Compound  Space group  Case  Functional  Remark  Result  experiment
Ag2TeBr6  R-3, #148  -  LDA  -  formation enthalpy -0.78 eV atom⁻¹  -
InAsO4  Cmmm, #65  -  HISS  -  volume per atom 10.7 Å³/atom  -
Ga8P4As3Sb  P3m1, #156  -  PET-MAD-S 1.6+D3(BJ) (machine-learned potential)  -  Voigt–Reuss–Hill shear modulus 42.81 GPa; Hill-averaged Young's modulus 106.9 GPa; c11 131.2 GPa; c12 46.80 GPa; c13 30.36 GPa; c33 161.3 GPa  -
NbCu2  P6/mmm, #191  on the lattice of NbAu2  WC  -  DOS near E_F (about ±0.2 eV) 0.422 states/eV per atom; Fermi velocity averaged over the Fermi surface 3.833 10⁵ m/s  -
La2Au2Zn4InGa  C222  -  SG4  -  volume per atom 20.1 Å³/atom  -
BaMg4O5  C2/m  -  r2SCAN+D4  -  harmonic mean of the directional hole effective masses 1.057 m0  -
CrPdFeNi3  R3m, #160  -  PET-OMat-S (machine-learned potential)  not the ground state  bulk modulus B 153 GPa  -
ThCr2Si2-type LaCo2P2  I4/mmm, #139  at 2 GPa  r2SCAN  without LO-TO splitting  ω_max(Γ) 382 cm⁻¹  LaCo2P2 (I4/mmm) at ambient pressure: highest zone-centre phonon 347.6 cm⁻¹ (single crystal, Raman)
gray antimony (Sb)  -  -  r2SCAN  -  a-axis lattice constant 4.340 Å; unit-cell parameter c 11.62 Å; crystallographic density D_x 6.399 g cm⁻³; mean NN distance 2.922 Å; shortest Sb–neighbor distance in the first coordination shell 2.922 Å; maximum distance from Sb to its first-shell neighbors 3.450 Å  a = 4.301 Å (A7 (Sb-I), 4 K, X-ray diffraction), density 6.69 g/cm³ (hexagonal, 293 K)
Pd2GeSi  Fm-3m, #225  -  LDA  -  volume per atom 14.2 Å³/atom  -
Sr4Ta2O9  P63/m  -  r2SCAN  -  minimum optical phonon frequency ω_min at the Γ point (imaginary modes negative) 41.67 cm⁻¹  -
Cd3MgS3Te  R3m  -  r2SCAN  -  formation enthalpy -0.91 eV atom⁻¹  -
Cd3ZnSe3Te  Cm, #8  -  Stillinger-Weber (force field)  -  Voigt–Reuss–Hill shear modulus 28.48 GPa; Hill-averaged Young's modulus 72.84 GPa; Voigt-Reuss-Hill Poisson ratio ν_VRH 0.279; polycrystalline longitudinal sound velocity 4.028 km s⁻¹; transverse elastic wave velocity in the polycrystal 2.231 km s⁻¹; elastic-constant Debye temperature T_D 244.2 K  -
beta-Nb2C  P-31m  -  AM05  -  formation enthalpy -0.56 eV atom⁻¹  Nb2C (α, orthorhombic): formation enthalpy -186.3 kJ/mol, or -0.6436 eV/atom
ZrTeHBr  R3m  -  SevenNet-0+D3(BJ) (machine-learned potential)  -  c44 9.55 GPa; Voigt-Reuss-Hill Poisson ratio ν_VRH 0.311  -
MgGa2S3Te  P1  -  r2SCAN  doubtful  harmonic mean of the directional hole effective masses 0.590 m0  -
Ag2YGaSe4  I-4, #82  -  PBEsol  -  calculated band gap 1.17 eV  -
Mg2GeO4  Imma, #74  -  r2SCAN  -  crystallographic density D_x 4.266 g cm⁻³; mean NN distance 1.923 Å; a-axis lattice constant 5.873 Å; cell length b 5.885 Å; unit-cell parameter c 8.344 Å; minimum pair distance r_min around Mg sites 1.938 Å  Mg2GeO4 (olivine, Pnma): density 4.018 g/cm³ (298 K)
La2W4Si3GeC2  I4mm, #107  -  PBEsol  -  formation enthalpy -0.44 eV atom⁻¹  -
K2ZrTaO6  Fm-3m, #225  -  MS2  -  DOS near E_F (about ±0.2 eV) 0.520 states/eV per atom  -
Cu3Sn  P63/mmc, #194  +1.5% biaxial strain in the (11-20) plane  HSE06  -  energy relative to the unstrained structure 2.807 meV per atom; average in-plane stress (tensile positive) 2.282 GPa  -
ZrNb2Si2  P4/mbm  -  r2SCAN  -  crystallographic density D_x 6.637 g cm⁻³; mean NN distance 2.580 Å; a-axis lattice constant 6.904 Å; unit-cell parameter c 3.498 Å; avg. NN distance at the Nb site (6 neighbors) 2.689 Å  -
NaClF2  P63/mmc  -  r2SCAN  -  minimum optical phonon frequency ω_min at the Γ point (imaginary modes negative) -32.65 cm⁻¹; direction-averaged optical dielectric constant 2.235; static refractive index n(0) averaged over directions 1.495; signed birefringence (n_ε − n_ω) 0.344  -
Zr2S3Se  C2/m, #12  -  HSE06+D3(BJ)  -  formation enthalpy -1.77 eV atom⁻¹  -
BaSiN2  I-42d, #122  -  PBEsol  -  formation enthalpy -1.19 eV atom⁻¹  -
ZnSiN2  R3m, #160  -  r2SCAN  -  calculated direct gap E_g,dir 1.157 eV  -
wurtzite BP  P63mc  +1% uniaxial strain along [11-20]  PBEsol  -  volume per atom 11.6 Å³/atom  unstrained BP (F-43m): volume 11.68 Å³/atom (diffraction)
RbBe2F5  C2, #5  +3% shear strain between [010] and [100]  r2SCAN  -  energy relative to the unstrained structure 0.799 meV per atom; shear stress σ_s 0.608 GPa  -
Ba4BiTe2Br  I4/mmm  on the lattice of Sr4BiTe2Br  PET-OMat-S (machine-learned potential)  without LO-TO splitting  ω_max(Γ) 138 cm⁻¹  -
VIr2Zn  P4/mmm, #123  at 2 GPa  HSE06  -  volume per atom 13.6 Å³/atom  -
Pt2Zn2Si  P-3m1, #164  -  SevenNet-0 (machine-learned potential)  -  bulk modulus B 150 GPa  -
Na2MnSnS4  I-4, #82  +3% biaxial strain in the (001) plane, other dimensions held  HSE06  -  total magnetic moment per atom 0.00 Bohr magnetons per atom  -